Simulation summary

Ba3Dy2P4S16 [Pbcn, no. 60] | optB86b-vdW | ΔHf -1.26 eV/atom
K2ZnSn2Se6 [P4/ncc, no. 130] | HSE06 | ΔHf -0.84 eV/atom
RuIn3 [P42/mnm, no. 136] | revPBE | ΔHf -0.14 eV/atom
L12 PdCu3 | BEEF-vdW, with its ensemble's spread | ΔHf -0.10 eV/atom
skutterudite IrSb3 | r²SCANh | ΔHf -0.47 eV/atom [observed: formation enthalpy -0.4716 eV/atom (powder, high-temperature direct synthesis calorimetry)]
Pr3Ga3Ge2O10S3 [P-62c] | HSE06 | ΔHf -2.23 eV/atom
Hf3Si2 [P4/mbm, no. 127] | MACE-MPA-0 (a learned potential that was trained on PBE), at its own relaxed structure and not DFT's | ΔHf -0.81 eV/atom
Sr(NO3)2 [Pa-3, no. 205] | r²SCAN0 | ΔHf -1.12 eV/atom [observed: formation enthalpy -978.2 kJ/mol (298 K)]
TaCl3 [C2/m, no. 12] | SCAN | ΔHf -1.40 eV/atom [observed: TaCl3 (phase not stated): formation enthalpy -130.5 kcal/mol (298 K)]
AlBr3 [P21/c, no. 14] | LDA | ΔHf -1.04 eV/atom [observed: formation enthalpy -516 kJ/mol (298 K)]
YbPO4 [I41/amd] | r²SCAN+D4 | ΔHf -3.13 eV/atom [observed: formation enthalpy -1937 kJ/mol (powder, 298 K, oxide-melt drop solution calorimetry)]
NbAu2 [P6/mmm, no. 191] | MS2 | ΔHf -0.22 eV/atom
Cs3Sb2I9 [P-3m1] | HSE06, corrected for spin-orbit coupling | ΔHf -0.98 eV/atom
tetragonal BaC2 | MS2 | ΔHf 0.01 eV/atom [observed: formation enthalpy -17.7 kcal/mol (298 K)]
LaAuSb2 [P4/nmm, no. 129] | LDA | ΔHf -0.81 eV/atom
Ag3VO4 [C2/c] | revTPSS | ΔHf -1.01 eV/atom